Simulation summary

Cd4S2Se3Zn (Imm2), (1 0 0) slab, 8.3 Å film / PBE+D3(BJ) / E_vac − E_CBM 4.16 eV
CO4Si (C2221) / DFT-HSE06 / theoretical direct band gap 8.375 eV
AlCo4Fe3 (Im-3m) / EAM (force field) / E_mix (ref. CoFe and CoAl, both Pm-3m) -64.09 meV/atom
CGe3Si4Sn2 (Cm) / DFT-PBEsol (remark: doubtful: the cell and its end members may not have kept one structure) / E_mix (ref. SnGe2Si2 and SnC2Si2, both Cm) 102.4 meV/atom
CuSi2Zr (P4/nmm) / PET-MAD-S 1.6 (machine-learned potential) / atomic volume 15.5 Å^3/atom
tetragonal LaO4V (I41/amd), (1 1 0) slab, 7.9 Å film / DFT (LDA) / E_vac − E_CBM 4.54 eV
Ge7SSe5SnTe2 (Pm) / DFT-PBE / theoretical band-gap energy 0.52 eV
GeSiW (Cmmm) / DFT-PBE / formation energy per atom -0.10 eV per atom
NZr (P63/mmc), (10-10) slab, 11.0 Å film / DFT (LDA) / work function φ 3.60 eV [experiment: NZr (Fm-3m): work function 3.9 eV]
CdCu2SnTe4 (I-42m), neutral Cu monovacancy (V_{Cu}), 32-atom cell, from the pure elements / PET-OMat-S (machine-learned potential) / formation enthalpy 0.32 eV
zinc-blende HgSe (F-43m), (110) surface, 8.7 Å film / DFT (LDA) / VBM depth below vacuum 5.55 eV [experiment: HgSe (F-43m): ionisation energy 5.8 eV (photoelectric threshold)]
GeO8SiSn2 (Pmmm) / DFT-PBEsol / formation energy per atom -1.88 eV per atom
low quartz (O2Si) / BKS (force field) / atomic volume 12.7 Å^3/atom [experiment: volume 12.56 Å³/atom (diffraction)]
C54 Ge2Ti (Fddd) / DFT-r2SCAN / lattice parameter along the a axis 5.030 Å / lattice parameter b 8.615 Å / c 8.759 Å / density 6.760 g/cm3 / mean NN distance 2.623 Å / separation of the closest pair of atoms 2.623 Å [experiment: a = 8.611, b = 5.031, c = 8.789 Å (powder XRD, on the paper's own axes), density 6.69 g/cm³ (TiSi2 type, X-ray)]
C5GeSi4Sn2 (Pm), neutral interstitial Li atom (Li_{i}), 24-atom cell, from the pure elements / DFT-PBEsol / formation enthalpy -0.24 eV
CoF6FeNa2 (C2/m), (1 1 0) slab, 8.9 Å film / DFT-r2SCAN / highest spin magnetic moment among all atomic sites 3.452 μ_B
Ag3Pd (P-6m2), (11-20) slab, 4.2 Å film / EAM (force field) / surface energy per unit area 1.25 J/m2
O7Tl4V2 (P-3m1), (10-10) slab, 15.8 Å film / DFT-r2SCAN / E_vac − E_CBM 3.08 eV
InN3ScY (Amm2) / B3LYP (remark: doubtful: it includes the strain energy of another functional's geometry) / E_mix (ref. YSc2N3 and YIn2N3, both Cmcm) 20.73 meV/atom
In2SSe (P-6m2), Si-for-In substitution (Si_{In}) (next to 1 In and 3 Se), under +0.8% of biaxial strain in the (0001) plane, 25% Si / PBE+D3(BJ) (remark: doubtful) / total spin moment per cell 0.266 μ_B / highest spin magnetic moment among all atomic sites 0.059 μ_B
O5Pb2SnZn (P3m1), Cl-for-O substitution (Cl_{O}) (site 2 of 5), 1 in 20 / rev-vdW-DF2 (remark: doubtful) / total spin moment per cell 0.424 μ_B / highest spin magnetic moment among all atomic sites 0.047 μ_B
CaSn (Cmcm), (010) surface, 5.7 Å film / DFT-PBEsol / near-Fermi-level density of states (DOS, window half-width ≈ 0.2 eV) 0.443 states/eV per atom
HfO8Ti2Zr (P422) / DFT-HSE06 / theoretical band-gap energy 4.64 eV
GeSi5 (Imm2), (0 1 0) slab, 11.6 Å film, hydrogen-capped / WC / theoretical direct band gap 0.868 eV
hydrophilite (CaCl2), (0 1 0) slab, 9.7 Å film / DFT-r2SCAN / E_vac − E_CBM 2.17 eV
HfS8TaZr2 (P2), two-dimensional (2D) nanosheet, 2 layers / PBE+D3(BJ) / cleavage energy E_cl 0.47 J/m2
Cs2O (R-3m), (11-20) slab, 6.4 Å film / HSE06@PBE / theoretical band-gap energy 1.85 eV [experiment: bulk Cs2O (R-3m): band gap 2.0 eV]
VNbSe4 (P-6m2), neutral Se vacancy (next to 3 V), 24-atom cell / DFT-PBE / near-Fermi-level density of states (DOS, window half-width ≈ 0.4 eV) 0.623 states/eV per atom
RhTe2 (Pnnm), (100) surface, 13.5 Å film / DFT-PBEsol / work function φ 4.73 eV
CGeSi2 (R3m), (11-20) slab, 3.4 Å film / PBE+D3(BJ) / E_vac − E_CBM 4.23 eV
Al2Li3 (R-3m) / optB88-vdW / near-Fermi-level density of states (DOS, window half-width ≈ 0.2 eV) 0.193 states/eV per atom
AlN2Sc (P3m1), (11-20) slab, 6.7 Å film / DFT-PBEsol / E_vac − E_CBM 2.19 eV